First-principles data

Within optB86b-vdW, PtTeI8 (P2) is found to have a magnetic moment per atom of 0.00 μB per atom.

Within PBE+U, YNiO3 (Pm-3m) is found to have a magnetic moment per atom of 0.20 μB per atom.

Within DFT-PBE, K₄SnO₄ (P1̄) is found to have a magnetic moment per atom of 0.00 μB per atom.

Within hybrid DFT (HSE06), TlCa(NO2)3 (Cm) is found to have a magnetic moment per atom of 0.00 μB per atom.

Within DFT-PBE, Mn₃GaC (R3̄m) is found to have a magnetic moment per atom of 0.00 μB per atom. As measured, Mn3GaC (Pm-3m) has a saturation moment per atom of 0.6622 μB (powder, in a saturating field, 4.2 K, high-field magnetisation).

FeMoO₃ (P1̄) was studied in r²SCAN+U, where its magnetic moment per atom equals 0.00 μB per atom.

BaNiF₄ (Cmc2₁) was studied in DFT-PBE, where its magnetic moment per atom equals 0.00 μB per atom.

NaFeF₄ (Fdd2) was studied in DFT (r2SCAN), where its magnetic moment per atom equals 0.00 μB per atom.

PtSnI₆ (R3) was studied in vdW-DF2, where its magnetic moment per atom equals 0.00 μB per atom.

Within DFT (r2SCAN), Pa2Mo2O11 (C2/m) is found to have a magnetic moment per atom of 0.00 μB per atom.

Ag(AsF6)F (P21/m) was studied in DFT (r2SCAN), where its magnetic moment per atom equals 0.00 μB per atom.

Within r²SCAN+rVV10, Cs3AlCl6 (C2/m) is found to have a magnetic moment per atom of 0.00 μB per atom.

Within DFT-PBEsol, RaCrSe₃ (Pnma) is found to have a magnetic moment per atom of 0.00 μB per atom.

Within DFT (r2SCAN), Na₂AuBi (Cmcm) is found to have a magnetic moment per atom of 0.00 μB per atom.

Within r²SCAN+rVV10, BaIr₂Se₄ (P2/m) is found to have a magnetic moment per atom of 0.00 μB per atom.

Within DFT (r2SCAN), K3BS3 (R3m) is found to have a magnetic moment per atom of 0.00 μB per atom.

Bi₂Sb₄Te₆Se₃ (P3̄m1) was studied in r²SCAN+D4, where its magnetic moment per atom equals 0.00 μB per atom.

ReO₃ (Pnna) was studied in DFT-PBE, where its magnetic moment per atom equals 0.00 μB per atom.

BeBrF (P212121) was studied in hybrid DFT (HSE06), where its magnetic moment per atom equals 0.00 μB per atom.

Within DFT (r2SCAN), Rh₂S₃ (Pbcn) is found to have a magnetic moment per atom of 0.00 μB per atom.

Within r²SCAN+rVV10, Hg₃AsF₆ (P3̄1m) is found to have a magnetic moment per atom of 0.00 μB per atom.

Ta₂WOs (Fm3̄m) was studied in DFT (r2SCAN), where its magnetic moment per atom equals 0.00 μB per atom.

W₅Os₃B₂C₅ (R3m) was studied in DFT (r2SCAN), where its magnetic moment per atom equals 0.00 μB per atom.

Within DFT (r2SCAN), Tb2AuGe6 (Amm2) (remark: 4f moments left out) is found to have a magnetic moment per atom of 0.00 μB per atom.

SiIBr₂ (C2/m) was studied in r²SCAN+D4, where its magnetic moment per atom equals 0.00 μB per atom.

Within r²SCAN+rVV10, Mg₈O₇(OH)₂ (P1̄) is found to have a magnetic moment per atom of 0.00 μB per atom.

Ti2ZnB2 (P-6m2) was studied in DFT-PBE, where its magnetic moment per atom equals 0.00 μB per atom.

Within DFT (r2SCAN), NiCuZn₃Sb₃ (P3m1) is found to have a magnetic moment per atom of 0.00 μB per atom.

Within DFT (r2SCAN), Ta₃Fe₃C (Fd3̄m) is found to have a magnetic moment per atom of 0.87 μB per atom.

Within r²SCAN+U, Ba₂FeOsO₆ (Fm3̄m) is found to have a magnetic moment per atom of 0.00 μB per atom.

La₂PdSe₄ (I4̄2d) was studied in r²SCAN+rVV10, where its magnetic moment per atom equals 0.00 μB per atom.

Within r²SCAN+U+rVV10, Rb₂MnCl₅ (P4/nmm) (remark: the magnetic order is undecided) is found to have a magnetic moment per atom of 0.50 μB per atom.